Simulation summary

## Ac$_2$SiO$_5$ (P2$_1$/c)
r²SCAN results
energy to release solid SiO$_2$: 1.67 eV per formula unit of SiO₂

## Ba4Lu2O4(O2)3 (P-1)
HSE06 results
ΔE$_f$: -2.51 eV/atom

## Li$_2$Ni$_5$MnO$_8$ (P4$_1$22)
r2SCANh results
ΔE$_f$: -1.73 eV/atom

## CoCuGa2 (Fm-3m), (331) surface
r²SCAN results
surface energy per unit area: 1.02 J m⁻²

## BeBiP (Pbcm)
r2SCAN+rVV10 results
calculated E$_{gap}$: 0.00 eV

## Mg$_3$ScN$_3$ (R-3)
r²SCAN results
ΔE$_f$: -1.07 eV/atom

## Ag$_2$Se$_3$ (R-3m), no spin
r2SCAN+rVV10 results
ΔE$_f$: -0.05 eV/atom

## Ni$_2$AlO$_4$ (Fd-3m)
r2SCAN+U results
theoretical density: 5.16 g cm⁻³
E$_{compound}$ − E$_{competing}$ phases: 51 meV atom⁻¹
N(E$_F$): 0.42 per eV per atom

## Y$_2$PtO$_5$ (C2/m)
r²SCAN results
cell volume per atom: 13.6 Å3/atom

## Li$_8$Mn$_3$Hf$_4$O$_{15}$ (Cm)
r2SCAN+U results
cell volume per atom: 10.7 Å3/atom

## HfNbSe$_4$ (P3m1)
r2SCAN+rVV10 results
theoretical density: 6.73 g cm⁻³
E$_{compound}$ − E$_{competing}$ phases: 45 meV atom⁻¹
cohesive energy (E$_{coh}$): 5.28 eV/atom
N(E$_F$): 0.24 per eV per atom

## magnesium metagermanate ilmenite
a learned potential, harmonic, on a structure that the potential relaxed and DFT didn't results
wavenumber of the lowest-lying q = 0 optical phonon computed with an ML potential (negative for an unstable mode): 211 cm-1
MLIP highest zone-center phonon frequency without the non-analytical correction: 735 cm-1
lowest phonon frequency at cell-doubling wavevectors from a machine-learning potential (negative if imaginary): 123 cm-1
imaginary soft-mode frequency from an ML potential (most negative value, 0 if none): 0 cm-1
phonon ω$_{max}$ (MLIP): 840 cm-1
⟨ω$_{ph}$⟩ (ML potential): 441 cm-1
measured: highest zone-centre phonon 722 cm⁻¹ (powder, Raman and infrared spectroscopy)

## Pd11Ag3Si6 (Pmc21), no spin
r²SCAN results
calculated E$_{gap}$: 0.00 eV

## Rb$_4$MnCl$_6$ (R-3c)
r2SCAN+U+rVV10 results
remark: the magnetic order is undecided
largest atom-resolved magnetic moment: 4.52 Bohr magnetons
volume magnetization μ$_{0M}$: 0.00 T
E(lowest non-FM order) − E(FM): 0.0 meV per magnetic atom

## LaMg$_2$GaO$_5$ (P-1)
r²SCAN results
cell volume per atom: 11.8 Å3/atom

## MnRhAl$_2$ (P4/mmm)
r²SCAN results
cell volume per atom: 13.4 Å3/atom